compound  space group  system  method  remark  result  experiment
LiCl  Pm-3m  -  HSE06  -  calculated band-gap energy 5.6 eV  LiCl (NaCl structure, Fm-3m): band gap 9.5 eV (approximate value)
KLaHf2O6  Amm2  -  HSE06@PBE  -  calculated band-gap energy 5.5 eV  -
hexagonal MnRhGe  P-62m, hexagonal  -3% uniaxial strain along [1-100]  GGA-PBEsol  -  average transverse strain 1.229 %  -
TaNbC2  P-6m2  -1.5% biaxial strain in the (0001) plane  PET-MAD-S 1.6 (machine-learned potential)  -  average volume per atom 11 A^3/atom  -
InGaAl2O6  R3  -  rSCAN  doubtful: it includes the strain energy of another functional's geometry  formation energy -2.6 eV atom⁻¹  -
orthorhombic Th2CeO6  Immm, orthorhombic  +0.8% uniaxial strain along [001]  GGA-PBEsol  -  average volume per atom 14 A^3/atom  -
w-InN  -  +3% uniaxial strain along [0001]  vdW-DF-cx  -  average volume per atom 16 A^3/atom  unstrained InN (P63mc): volume 15.39 Å³/atom (diffraction)
PbZrO2Se  P4mm  +2% biaxial strain in the (100) plane, other dimensions held  GGA-PBE  -  mean NN distance 2.323 Å; distance from selenium to the closest atom in its first coordination shell 2.631 Å; first-shell Se bond distance (max.) 2.631 Å  -
GeSi3  R3m  -1% biaxial strain in the (0001) plane  GGA-PBEsol  without LO-TO splitting  highest optical phonon frequency at Γ 501 cm^-1  Si0.75Ge0.25 (diamond-type random alloy, Fd-3m): highest zone-centre phonon 502 cm⁻¹ (film, 300 K, Raman scattering)
orthorhombic CuInF4  Cmmm, orthorhombic  +1.8% shear strain between [010] and [100]  GGA-PBE  -  mean NN distance 2.144 Å; distance from copper to the closest atom in its first coordination shell 2.154 Å; first-shell Cu bond distance (max.) 2.395 Å  -
orthorhombic Ge3Si5  Amm2, orthorhombic  -2.4% uniaxial strain along [010]  LDA  -  lowest q = 0 optical phonon frequency ν_opt (minus sign if imaginary) 71.87 cm^-1  -
Cu3In2AlO6  P-3m1  -  GGA-PBEsol  -  a-axis length 3.150 Å; unit-cell parameter c 17.34 Å; D_calc 6.056 g/cm^3; mean NN distance 1.901 Å; distance from oxygen to the closest atom in its first coordination shell 1.832 Å; first-shell O bond distance (max.) 2.020 Å  -
spinel Y2CdS4  Fd-3m, cubic  at 0.5 GPa  PBE0@PBE  -  calculated direct band gap 2.828 eV  -
monoclinic InTaO4  P2/c, monoclinic  on the lattice of GdTaO4  r²SCAN  without LO-TO splitting  highest optical phonon frequency at Γ 784 cm^-1  unstrained InTaO4 (P2/c): highest zone-centre phonon 829 cm⁻¹ (powder, Raman scattering)
tetragonal La2AlNiO6  P4/mmm, tetragonal  +0.5% biaxial strain in the (001) plane  GGA-PBEsol  -  lattice strain Δd/d_0 of the (001) planes -0.314 %  -
Na3OI  Pm-3m  +1.2% biaxial strain in the (001) plane  RPBE  -  E_strained − E_unstrained 0.938 meV atom⁻¹; direction-averaged in-plane stress σ_ip (positive for tension) 0.565 GPa  -
monoclinic Pd2HgAg  C2/m, monoclinic  +1% biaxial strain in the (010) plane  GGA-PBE  -  average volume per atom 17 A^3/atom  -
CuPt-ordered InGaP2  R3m  -  mBJ  -  electron effective mass m* 0.14 m_0  InGaP2 (partially ordered, R3m): electron mass 0.08 m_e (film, from linear shift of interface free-electron to acceptor line in GaAs/InGaP2 heterostructure, magneto-photoluminescence)
cubic Ti4C3N  Pm-3m, cubic  +3% uniaxial strain along [001], other dimensions held  GGA-PBEsol  without LO-TO splitting  highest optical phonon frequency at Γ 605 cm^-1  -
tetragonal K3Ta2NbSe9  P4/mmm, tetragonal  -  HSE06  -  calculated band-gap energy 0.0 eV  -
orthorhombic Bi2Al4O9  Pbam, orthorhombic  -1% biaxial strain in the (001) plane  GGA-PBEsol  -  first-shell O bond distance (max.) 2.168 Å; lattice strain Δd/d_0 of the (001) planes 0.564 %  -
hexagonal Hf4GaN3  P63/mmc, hexagonal  -  PET-OMat-S (machine-learned potential)  -  average volume per atom 14 A^3/atom  -
trigonal Mg2Co2Ir2O9  P-3c1, trigonal  -  PBE+U  -  average volume per atom 11 A^3/atom  -
tetragonal PdCoGeSi  P4mm, tetragonal  -  SevenNet-l3i5 (machine-learned potential)  doubtful: it relaxed to a cell whose proportions differ from the given one's by over 8%  average volume per atom 14 A^3/atom  -
monoclinic SnMgO2  P21/m, monoclinic  -0.5% biaxial strain in the (001) plane  PET-OMAD-S (machine-learned potential)  -  E_strained − E_unstrained 0.132 meV atom⁻¹; direction-averaged in-plane stress σ_ip (positive for tension) -0.208 GPa  -
monoclinic Hf4SnO10  C2/m, monoclinic  -  GGA-PBE  -  average volume per atom 11 A^3/atom  -
tetragonal HfZr2TiO8  I-4, tetragonal  -  WC  -  directionally averaged hole effective mass (harmonic mean) 1.549 m_0  -
tetragonal Pb3Sn2ZnS6  P4mm, tetragonal  at 1.5 GPa  HSEsol  -  calculated band-gap energy 0.4 eV  -
monoclinic MnNiB2P2  Pm, monoclinic  -2.4% biaxial strain in the (010) plane  GGA-PBEsol  -  calculated band-gap energy 0.0 eV  -
monoclinic Ga6AlN7  C2/m, monoclinic  -  GGA-PBE  -  a-axis length 9.488 Å; unit-cell parameter b 4.239 Å; unit-cell parameter c 6.709 Å; D_calc 6.755 g/cm^3; mean NN distance 2.099 Å; angle between the a and c axes of the conventional cell 98.12 degrees  -
NbSiC2  P3m1  P3m1 order with 38% unlike pairs  WC  doubtful: it includes the strain energy of another functional's geometry  formation energy 0.1 eV atom⁻¹  -
Lu2O3  P-4m2  -  SevenNet-l3i5 (machine-learned potential)  -  polycrystalline shear modulus in the Voigt-Reuss-Hill approximation 43.44 GPa; Hill Young's modulus E_H 117.0 GPa; elastic stiffness coefficient c11 211.4 GPa; elastic stiffness coefficient c12 127.8 GPa; elastic stiffness coefficient c13 60.18 GPa; elastic stiffness coefficient c33 230.4 GPa  Lu2O3 (Ia-3): Young's modulus 178 GPa (ceramic); Lu2O3 (Mn2O3 type, Ia-3): shear modulus 69.31 GPa (polycrystal, 293 K, 96% dense, resonance)